According to HSE, 3C-SiC (F-43m) (+0.75% shear strain between [110] and [001]) has a computed smallest direct gap of 5.704 eV. In the lab, unstrained SiC (cubic, F-43m) shows a smallest direct gap of 6.0 eV (300 K). At the HSE level, Sr3SSe2 (P-3m1, #164) (at a pressure of 2 GPa) shows a computed smallest direct gap of 3.677 eV. At the TASK level, GaAlN2 (Pmc2_1, #26) shows a computed smallest direct gap of 4.361 eV. At the B1WC level, Ba2ZrSnO6 (P4/mmm) shows a computed smallest direct gap of 4.131 eV. As measured, BaZr0.5Sn0.5O3 (alloy, Pm-3m) has a band gap of 4.2 eV (UV-vis diffuse reflectance at room temperature). According to DFT-LDA, zinc-blende cadmium(II) sulfide (+2% axial strain along [001] at fixed cross-section) has a computed smallest direct gap of 0.793 eV. As measured, unstrained CdS (β, zincblende, F-43m) has a band gap of 2.5 eV. According to HSE, zinc hexafluorostannate (R-3, #148) (-1.5% isotropic strain within the (0001) plane) has a computed smallest direct gap of 6.375 eV. According to HSE06+D3(BJ), Hf2ZrSe6 (R-3) has a computed smallest direct gap of 1.671 eV. At the B3LYP level, CdIn2SiO6 (R3) (+0.75% biaxial strain in the (0001) plane) shows a computed smallest direct gap of 3.545 eV. According to HSE, BaMgAg2V2O8 (P-3) (+0.75% uniaxial strain along [1-100]) has a computed smallest direct gap of 4.679 eV, an energy relative to the unstrained cell of 0.235 meV/atom and a uniaxial stress, positive in tension of 0.750 GPa. According to r²SCAN, silver gallium diselenide (P-4m2, #115) (fixed AgAlSe2 cell) has a computed smallest direct gap of 0.356 eV. When unstrained AgGaSe2 (chalcopyrite, I-42d) is measured, the band gap is 1.8 eV (298 K). According to HSE, Al4P2AsSb (Pmm2, #25) has a computed smallest direct gap of 1.332 eV. At the SCAN level, AgGa2AsTe2 (I-4m2, #119) (remark: doubtful: the gap is so narrow that the bands may be crossed or inverted) shows a computed smallest direct gap of 0.031 eV. According to r²SCAN, Cd2OTe (I-42d, #122) (remark: doubtful: the gap is so narrow that the bands may be crossed or inverted) has a computed smallest direct gap of 0.184 eV. At the HSE12s level, sodium zinc arsenate (I-4, #82) shows a computed smallest direct gap of 5.681 eV. According to HSE, K2TaSBr5 (I4mm, #107) has a computed smallest direct gap of 2.689 eV. According to evGW0@r2SCAN, Al5PAsSb3 (Imm2, #44) (at a pressure of 1 GPa) has a computed smallest direct gap of 1.712 eV.